Computed values

trigonal MgZn3O4 (space group P3m1), +1% axial strain in the [0001] direction; PET-MAD-S 1.6 (machine-learned potential); E_strain: 0.526 meV/atom; axial stress under uniaxial loading (tensile positive): 1.423 GPa
HfZrVSe6, 2D slab; HSE06 (remark: doubtful: the k-mesh, or the interpolation on it, may be too coarse); largest single-site spin moment (m_max): 1.680 Bohr magnetons
orthorhombic SrEu (space group Cmmm), strained +3% in shear between [010] and [001]; r2SCAN; DOS within ~0.4 eV of EF: 1.481 states/eV per atom; largest single-site spin moment (m_max): 7.296 Bohr magnetons
rock salt bismuth monoselenide; PBE+D3(BJ); DOS within ~0.2 eV of EF: 0.728 states/eV per atom; average Fermi velocity: 9.801 10⁵ m/s; ΔE relative to P-3m1: 141.6 meV/atom
hexagonal AlBSb2 (space group P-6m2); PBE+D3(BJ); cell volume per atom: 29.1 A^3/atom
ZrMo3Se3Te5 (space group Pm), +0.75% biaxial strain in the (001) plane; PBE+D3(BJ); unit-cell edge length a: 6.438 Å; unit cell dimension b: 3.387 Å; unit-cell parameter c: 12.91 Å; density: 7.438 g/cc; average nearest-neighbour interatomic distance: 2.648 Å; distance from molybdenum to the closest atom in its first coordination shell: 2.514 Å
ScInO3 (space group R32); MACE-MPA-0 (machine-learned potential); elastic modulus C44: 68.09 GPa; Poisson's ratio (Hill): 0.313; longitudinal acoustic velocity (polycrystalline average): 6.789 km s⁻¹; transverse sound velocity vt of the polycrystalline aggregate: 3.544 km s⁻¹; ΘD (elastic): 506.7 K
PdTe2 (space group Pbca), at 1 GPa; HSEsol; calculated E_gap: 0.00 eV [observed: PdTe2 (C6, P-3m1) at ambient pressure: band gap 0 eV (a metal, no gap)]
NbMoAs4 (space group Cm), +2.4% uniaxial strain along [010]; PBEsol; cell volume per atom: 17.7 A^3/atom
monoclinic Ag2NiP2O7 (space group C2/c); r2SCAN; magnetic moment: 0.17 μ_B/atom
cubic Ge2ZrTiO6 (space group Fm-3m); rSCAN (remark: doubtful); orientationally averaged effective hole mass (harmonic average): 1.562 m0
tetragonal Cs3TaO8 (space group I-42m); PBEsol (remark: without LO-TO splitting); ω_max(Γ): 901 cm⁻¹ [observed: highest zone-centre phonon 830 cm⁻¹ (powder, room-temperature Raman)]
CrRbO2 (space group R-3m), at 10 GPa; r2SCAN; magnetic moment: 0.75 μ_B/atom
tetragonal SrRuO3 (monostrontium ruthenate) (space group I4/mcm); PBE; unit-cell edge length a: 5.562 Å; unit-cell parameter c: 8.032 Å; density: 6.327 g/cc; average nearest-neighbour interatomic distance: 2.115 Å [observed: SrRuO3 (orthorhombic perovskite, Pnma): density 6518 kg/m³]
PdHg7 (space group Pmm2), on the lattice of PdAg7; PBEsol; average nearest-neighbour interatomic distance: 2.784 Å; mean Hg-site bond distance (CN = 12): 2.858 Å
tetragonal CoNiCuAl (space group I-4m2); PBEsol; magnetic moment: 0.23 μ_B/atom